Relaxed structures from a DFT study of Bi on Nb's site in LiNbO3 (R3c)

They can include metastable forms and reference structures, such as a clean host or a free molecule. Learned potentials proposed many of the starting structures, and made any amorphous part.

A periodic cell (BiLi16Nb15O48, charge -1, net moment 1 μB), relaxed in DD-RSH-CAM with forces of up to 0.15 eV/Å left:
80
Lattice="-5.1376 -8.8986 0 -10.2753 0 0 -5.1376 -2.9662 -9.2559" pbc="T T T"
Nb -17.946 -10.352 -8.568
Nb -12.886 -10.345 -8.569
Nb -15.418 -5.971 -8.569
Nb -10.277 -5.923 -8.54
O -9.329 -10.491 -7.762
O -14.71 -4.461 -7.77
O -6.79 -2.815 -7.771
O -14.49 -10.585 -7.677
O -12.241 -8.85 -7.672
O -17.344 -8.846 -7.677
O -14.415 -7.243 -7.673
O -9.277 -7.221 -7.664
O -6.764 -6.165 -7.676
O -11.903 -6.149 -7.668
O -9.656 -4.408 -7.665
O -11.83 -2.76 -7.67
Li -15.416 -8.894 -6.958
Li -7.701 -4.473 -6.951
Li -12.823 -4.425 -6.951
Li -10.308 -8.885 -6.945
Nb -12.841 -7.387 -6.219
Nb -7.732 -7.409 -6.22
Nb -10.267 -2.975 -6.219
Bi -5.14 -2.961 -6.243
O -8.712 -8.723 -5.356
O -13.487 -5.883 -5.357
O -8.64 -3.167 -5.351
O -16.012 -10.343 -5.343
O -11.029 -10.125 -5.313
O -13.862 -8.683 -5.344
O -16.378 -7.648 -5.337
O -11.241 -7.556 -5.331
O -8.388 -5.939 -5.337
O -6.267 -4.48 -5.317
O -11.211 -4.281 -5.337
O -13.536 -3.171 -5.313
Li -17.949 -10.355 -4.647
Li -12.877 -10.346 -4.647
Li -15.423 -5.962 -4.644
Li -10.277 -5.927 -4.608
Nb -15.416 -8.888 -3.926
Nb -10.306 -8.926 -3.916
Nb -12.864 -4.396 -3.917
Nb -7.664 -4.443 -3.917
O -9.664 -7.361 -3.056
O -11.83 -5.736 -3.051
O -9.339 -4.676 -3.056
O -11.903 -9.089 -2.973
O -6.764 -9.137 -3.047
O -14.812 -7.365 -3.045
O -6.726 -5.747 -2.973
O -4.208 -4.651 -3.049
O -12.205 -2.938 -2.972
O -7.07 -2.921 -3.044
O -9.26 -1.276 -3.042
O -4.146 -1.307 -3.046
Li -12.835 -7.375 -2.338
Li -7.742 -7.408 -2.337
Li -10.256 -2.987 -2.339
Li -5.139 -2.959 -2.296
Nb -10.282 -5.927 -1.672
Nb -5.146 -5.928 -1.6
Nb -7.713 -1.467 -1.599
Nb -2.569 -1.472 -1.598
O -8.353 -8.845 -0.765
O -11.29 -7.211 -0.751
O -8.66 -6.162 -0.75
O -13.774 -6.137 -0.762
O -10.882 -4.405 -0.753
O -8.715 -2.793 -0.764
O -13.467 -8.866 -0.718
O -6.138 -7.216 -0.725
O -5.747 -4.404 -0.716
O -3.589 -2.761 -0.717
O -11.237 -1.693 -0.718
O -6.094 -1.71 -0.709
Li -10.289 -8.881 -0.031
Li -5.149 -8.891 -0.023
Li -7.708 -4.451 -0.034
Li -12.835 -4.438 -0.033

A periodic cell (BiLi16Nb15O48, charge -2), relaxed in DD-RSH-CAM with forces of up to 0.30 eV/Å left:
80
Lattice="-5.1376 -8.8986 0 -10.2753 0 0 -5.1376 -2.9662 -9.2559" pbc="T T T"
Li -10.289 -11.856 -9.25
Nb -17.939 -10.34 -8.573
Nb -12.901 -10.342 -8.572
Nb -15.412 -5.985 -8.575
Nb -10.278 -5.924 -8.54
O -9.315 -10.439 -7.816
O -14.675 -4.499 -7.818
O -6.84 -2.828 -7.826
O -14.506 -10.576 -7.679
O -17.328 -8.837 -7.68
O -12.238 -8.844 -7.667
O -14.415 -7.261 -7.675
O -9.279 -7.224 -7.667
O -6.769 -6.166 -7.67
O -11.906 -6.144 -7.67
O -9.652 -4.408 -7.668
O -11.827 -2.764 -7.664
Li -15.416 -8.893 -6.957
Li -7.695 -4.476 -6.951
Li -10.315 -8.89 -6.945
Li -12.823 -4.42 -6.949
Nb -12.838 -7.381 -6.215
Nb -7.739 -7.413 -6.216
Nb -10.265 -2.979 -6.214
Bi -5.14 -2.957 -6.226
O -8.707 -8.742 -5.364
O -13.504 -5.875 -5.366
O -8.626 -3.157 -5.361
O -16.008 -10.344 -5.334
O -11.066 -10.038 -5.285
O -13.864 -8.678 -5.334
O -16.381 -7.653 -5.328
O -11.244 -7.507 -5.329
O -8.427 -5.967 -5.335
O -6.321 -4.553 -5.287
O -11.169 -4.304 -5.336
O -13.448 -3.182 -5.281
Li -17.936 -10.359 -4.634
Li -12.881 -10.331 -4.636
Li -15.434 -5.972 -4.633
Li -10.275 -5.925 -4.588
Nb -15.416 -8.89 -3.926
Nb -10.323 -8.941 -3.92
Nb -12.865 -4.374 -3.917
Nb -7.646 -4.45 -3.92
O -9.662 -7.35 -3.068
O -11.822 -5.746 -3.062
O -9.348 -4.68 -3.066
O -4.222 -4.641 -3.057
O -7.052 -2.912 -3.055
O -4.146 -1.324 -3.053
O -6.766 -9.136 -3.047
O -14.812 -7.364 -3.046
O -9.258 -1.277 -3.042
O -11.905 -9.075 -2.936
O -6.735 -5.754 -2.937
O -12.191 -2.942 -2.936
Li -12.825 -7.362 -2.332
Li -7.76 -7.404 -2.332
Li -10.246 -3.005 -2.334
Li -5.138 -2.959 -2.29
Nb -10.282 -5.925 -1.709
Nb -5.144 -5.929 -1.595
Nb -7.715 -1.47 -1.595
Nb -2.568 -1.471 -1.593
O -8.374 -8.837 -0.791
O -11.291 -7.212 -0.763
O -8.659 -6.165 -0.762
O -13.755 -6.124 -0.789
O -10.883 -4.403 -0.765
O -8.711 -2.815 -0.79
O -13.47 -8.875 -0.714
O -6.129 -7.215 -0.722
O -5.745 -4.401 -0.711
O -3.591 -2.761 -0.711
O -11.241 -1.684 -0.712
O -6.092 -1.713 -0.705
Li -10.298 -8.87 -0.031
Li -7.713 -4.465 -0.034
Li -12.821 -4.436 -0.033

A periodic cell (BiLi16Nb15O48, charge +1, net moment 1 μB), relaxed in DD-RSH-CAM:
80
Lattice="-5.1376 -8.8986 0 -10.2753 0 0 -5.1376 -2.9662 -9.2559" pbc="T T T"
Nb -17.938 -10.367 -8.564
Nb -12.869 -10.362 -8.561
Nb -15.423 -6.011 -8.58
Nb -10.271 -5.907 -8.557
O -14.462 -10.616 -7.664
O -9.366 -10.543 -7.656
O -17.374 -8.866 -7.656
O -14.387 -7.253 -7.675
O -9.226 -7.195 -7.684
O -11.874 -6.209 -7.655
O -14.667 -4.463 -7.748
O -9.676 -4.403 -7.659
O -11.843 -2.762 -7.667
O -6.719 -2.845 -7.701
O -12.195 -8.916 -7.631
O -6.725 -6.161 -7.646
Li -10.223 -8.767 -7.124
Li -12.743 -4.492 -6.953
Li -15.42 -8.913 -6.933
Li -7.744 -4.488 -6.934
Bi -5.092 -3.077 -6.415
Nb -12.854 -7.425 -6.221
Nb -7.734 -7.416 -6.21
Nb -10.276 -2.964 -6.212
O -13.876 -8.707 -5.354
O -8.77 -8.715 -5.361
O -11.277 -4.268 -5.356
O -16.026 -10.346 -5.346
O -16.385 -7.657 -5.334
O -11.225 -7.712 -5.331
O -13.442 -5.916 -5.346
O -8.345 -5.909 -5.339
O -6.179 -4.376 -5.344
O -13.69 -3.172 -5.328
O -8.663 -3.196 -5.333
O -11.094 -10.368 -5.231
Li -7.723 -10.376 -4.661
Li -10.282 -5.884 -4.657
Li -15.421 -5.948 -4.63
Li -7.869 -1.478 -4.591
Nb -15.432 -8.881 -3.915
Nb -12.849 -4.428 -3.907
Nb -7.68 -4.43 -3.909
Nb -10.255 -8.811 -3.844
O -7.07 -2.898 -3.057
O -4.153 -1.285 -3.06
O -11.869 -9.075 -2.978
O -6.771 -9.135 -3.032
O -14.817 -7.371 -3.036
O -9.604 -7.336 -2.982
O -11.806 -5.732 -3.035
O -6.705 -5.727 -3.008
O -9.312 -4.667 -3.015
O -4.182 -4.687 -3.03
O -12.223 -2.934 -3.016
O -9.251 -1.267 -3.046
Li -10.258 -2.936 -2.369
Li -12.859 -7.389 -2.338
Li -7.661 -7.404 -2.306
Li -5.126 -2.959 -2.327
Nb -10.269 -5.903 -1.615
Nb -5.144 -5.921 -1.597
Nb -7.708 -1.468 -1.596
Nb -2.564 -1.481 -1.6
O -8.712 -2.778 -0.753
O -13.46 -8.851 -0.72
O -8.322 -8.858 -0.729
O -11.287 -7.192 -0.707
O -6.162 -7.222 -0.735
O -13.804 -6.164 -0.708
O -8.664 -6.15 -0.68
O -10.899 -4.394 -0.713
O -5.751 -4.409 -0.716
O -3.593 -2.766 -0.734
O -11.229 -1.717 -0.722
O -6.092 -1.709 -0.7
Li -15.421 -8.898 -0.181
Li -10.264 -8.896 -0.018
Li -7.681 -4.421 -0.032
Li -2.614 -4.444 -0.02

A periodic cell (BiLi16Nb15O48, charge +4), relaxed in r2SCAN with forces of up to 0.33 eV/Å left:
80
Lattice="-5.1376 -8.8986 0 -10.2753 0 0 -5.1376 -2.9662 -9.2559" pbc="T T T"
Li -12.822 -7.422 -9.218
Li -7.745 -7.374 -9.157
Nb -17.636 -10.502 -8.772
O -9.719 -9.712 -8.842
Nb -15.431 -6.011 -8.564
Nb -10.309 -5.947 -8.554
Nb -12.904 -10.375 -8.496
O -17.417 -8.979 -7.691
O -12.171 -8.844 -7.685
O -14.436 -7.324 -7.655
O -9.286 -7.269 -7.67
O -6.804 -6.183 -7.672
O -11.973 -6.136 -7.678
O -14.706 -4.352 -7.735
O -9.607 -4.375 -7.713
O -6.691 -2.89 -7.679
O -14.535 -10.564 -7.64
O -11.869 -2.93 -7.62
Li -7.777 -4.564 -7.065
Li -12.878 -4.506 -6.965
Li -15.45 -8.899 -6.866
Li -10.375 -8.735 -6.859
Nb -7.759 -7.474 -6.232
Nb -12.865 -7.431 -6.24
Bi -5.212 -3.129 -6.176
Nb -10.308 -3.018 -6.246
O -11.037 -10.258 -5.439
O -13.867 -8.773 -5.351
O -8.756 -8.849 -5.397
O -16.344 -7.711 -5.396
O -11.201 -7.633 -5.355
O -8.564 -3.172 -5.382
O -13.599 -3.125 -5.403
O -16.07 -10.4 -5.342
O -13.522 -5.874 -5.345
O -8.432 -5.946 -5.343
O -6.182 -4.637 -5.271
O -11.213 -4.404 -5.296
Li -15.369 -6.146 -4.88
Li -17.987 -10.38 -4.662
Li -10.257 -6.062 -4.685
Li -12.869 -10.327 -4.64
Nb -12.749 -4.477 -3.964
Nb -7.771 -4.387 -4.039
Nb -10.291 -8.956 -3.937
Nb -15.426 -8.935 -3.926
O -11.972 -9.157 -3.071
O -6.82 -9.112 -3.065
O -9.665 -7.362 -3.068
O -14.787 -7.333 -3.062
O -12.147 -2.938 -3.05
O -6.884 -5.914 -2.966
O -9.432 -4.63 -3.05
O -4.268 -4.569 -3.044
O -7.018 -2.985 -3.049
O -9.276 -1.377 -3.037
O -4.139 -1.364 -3.028
O -11.936 -5.824 -2.919
Li -12.885 -7.504 -2.651
Li -7.859 -7.576 -2.455
Li -10.275 -2.92 -2.303
Li -5.123 -2.854 -2.248
Nb -5.304 -5.731 -1.976
Nb -10.15 -5.859 -1.695
Nb -7.718 -1.527 -1.615
Nb -2.537 -1.54 -1.634
O -5.835 -4.406 -0.752
O -11.145 -1.776 -0.766
O -6.033 -1.686 -0.757
O -13.52 -8.863 -0.688
O -8.177 -8.788 -0.747
O -11.108 -7.398 -0.728
O -8.532 -6.161 -0.74
O -10.966 -4.489 -0.671
O -8.701 -2.887 -0.739
O -3.58 -2.829 -0.733
O -13.904 -6.145 -0.558
O -5.643 -7.262 -0.43
Li -10.245 -0.239 -0.111
Li -4.924 -0.172 -0.126
